DFT results

| Compound | Symmetry | System | Method | Remark | Result | lab value |
|---|---|---|---|---|---|---|
| PdPtB | Pmn21 | 1 + 1 superlattice | MACE-MPA-0 (machine-learned potential) | doubtful: it relaxed to a cell whose proportions differ from the given one's by over 8% | Voigt–Reuss–Hill shear modulus 39.17 GPa; polycrystalline Young's modulus (Hill) 110.3 GPa; highest Γ-point phonon frequency of the simulation cell 556.4 cm^-1; Poisson's ratio (Voigt–Reuss–Hill average) 0.408; aggregate compressional wave velocity V_P 4.407 km/s; transverse wave speed c_T in a polycrystalline solid 1.734 km/s | - |
| Ru2SiV | Fm-3m, #225 | - | PBEsol | not the ground state | optical reflectance for 589 nm light 58.05 %; n at 589 nm 6.074; optical constant k at λ = 589 nm 2.807; n at 193 nm 1.196 | - |
| NbCuNi | Imma | 1 + 1 superlattice | LDA | - | DOS within ~0.4 eV of E_F 1.340 states/eV per atom | - |
| Al2InNP2 | P3m1, #156 | - | revTPSS | - | enthalpy of formation -0.40 eV per atom | - |
| AlMo4N2Ru | P-6m2, #187 | m/n superlattice, m = 2, n = 2 | PBEsol | - | enthalpy of formation -0.33 eV per atom | - |
| SrIrRhB2 | P2/c | 2 + 2 superlattice | BLYP | - | calculated bandgap energy 0.00 eV | - |
| Sr2MnZnO2S2 | P3m1 | - | N12-SX | doubtful: the result may have an error that comes from the set-up or the analysis | strong optical absorption onset E_onset at 10 μm⁻¹ 4.473 eV | - |
| BSc2 | Fd-3m, #227 | - | r2SCAN | - | mean atomic volume 21.3 A^3/atom | - |
| ordered KTa0.5Nb0.5O3 | R3m, #160 | m/n superlattice, m = 1, n = 1 | PBEsol | - | effective mass of electrons 0.50 m_0 | - |
| CaPtSi | P4/nmm, #129 | - | LAK | - | mean atomic volume 20.7 A^3/atom | - |
| ordered Cr2Mn3Al0.5In0.5 | P4/mmm, #123 | m/n superlattice, m = 1, n = 1 | HSE06 | - | DOS within ~0.4 eV of E_F 0.267 states/eV per atom | - |
| ordered Ba0.5Sr0.5MgPH | P3m1, #156 | m/n superlattice, m = 1, n = 1 | r2SCAN | - | mean atomic volume 20.2 A^3/atom | - |
| SnGeO4 | P-421m | 2 + 2 superlattice | rigid-ion Morse (force field) | - | Voigt–Reuss–Hill shear modulus 139.3 GPa; polycrystalline Young's modulus (Hill) 351.1 GPa; Poisson's ratio (Voigt–Reuss–Hill average) 0.260; aggregate compressional wave velocity V_P 8.040 km/s; transverse wave speed c_T in a polycrystalline solid 4.577 km/s; Θ_D (elastic) 688.9 K | - |
| lithium borocarbide | P63/mmc, #194 | - | r2SCAN | - | effective mass of electrons 0.20 m_0 | - |
| CdHgS2 | P4/nmm | 4 + 4 superlattice | r2SCAN | - | calculated bandgap energy 0.00 eV | - |
| AuCdSc2 | P4/mmm, #123 | - | RPA@r²SCAN | - | enthalpy of formation -0.56 eV per atom | - |
| Cu2InNi2Sb | Imm2, #44 | m/n superlattice, m = 1, n = 1 | vdW-DF-cx | - | calculated bandgap energy 0.00 eV | - |
| ordered Hf0.5Zr0.5WSi | Fmm2, #42 | - | PBEsol | - | DOS within ~0.4 eV of E_F 0.670 states/eV per atom | - |
| FePtAuCu | I-4m2 | - | SevenNet-l3i5 (machine-learned potential) | - | mean atomic volume 14.6 A^3/atom | - |
| CdBr2 | - | sheet, two layers, parallel, Br over Br | r²SCAN+D3(BJ) | - | conduction band minimum below the vacuum level 3.81 eV | - |
| LiCuSiS3 | P1 | 2 + 2 superlattice | PBEsol | - | directionally averaged hole effective mass (harmonic mean) 0.855 m_0 | - |
| Y2TaNbO8 | P2/c | 2 + 2 superlattice | r2SCAN | - | mean interatomic distance between niobium and its 4 nearest neighbouring atoms 1.891 angstrom; mean interatomic distance between tantalum and its 4 nearest neighbouring atoms 1.903 angstrom | - |
| Ru3Ta2Ti2W | P4mm, #99 | m/n superlattice, m = 2, n = 2 | PBEsol | - | transverse wave speed c_T in a polycrystalline solid 2.668 km/s; Θ_D (elastic) 359.9 K | - |
| LaAg2AlIn | I4mm | 3 + 3 superlattice | PBEsol | - | enthalpy of formation -0.34 eV per atom | - |
| LiBSe2 | I-42d | - | LDA | - | strong optical absorption onset E_onset at 10 μm⁻¹ 3.722 eV; optical reflectance for 589 nm light 23.06 %; n at 589 nm 2.848; optical constant k at λ = 589 nm 0.000; n at 193 nm 2.244; optical constant k at λ = 193 nm 2.280 | - |
| LiS2Sc | P3m1, #156 | - | MACE-MPA-0 (machine-learned potential) | - | mean atomic volume 18.4 A^3/atom | - |
| MoRhRuW | P4/mmm, #123 | m/n superlattice, m = 2, n = 2 | LDA | - | calculated bandgap energy 0.00 eV | - |
| AlAuPt | Cmme, #67 | m/n superlattice, m = 2, n = 2 | r2SCAN | - | mean atomic volume 15.5 A^3/atom | - |
| NiAs-type aluminum arsenide | - | - | PET-OMAD-S (machine-learned potential) | - | bulk modulus B 83 GPa | bulk modulus = 73 GPa (NiAs type, high-pressure phase, extrapolated to zero pressure, EDXD) |
| AgAl | P21/m | - | HSE06 | - | mean atomic volume 17.1 A^3/atom | AgAl (R-3m): volume = 17.18 Å³/atom (diffraction) |
| CGaZr2 | R3m, #160 | - | HSE06 | doubtful: it includes the strain energy of another functional's geometry | enthalpy of formation -0.85 eV per atom | - |
| ScHfN2 | P4/mmm | - | PBEsol | - | DOS within ~0.4 eV of E_F 0.212 states/eV per atom | - |